First-principles data

| crystal | space group | case | measured | theory | volume [Å³/atom] |
|---|---|---|---|---|---|
| Hf₂ZrS₃Se₃ | P3m1 | under 1 GPa pressure | - | HSE06+D3 | 23.3 |
| LaNiGa | P6̄m2 | - | LaNiGa (P21/c): volume = 20.64 Å³/atom (diffraction) | DFT-r2SCAN | 21.3 |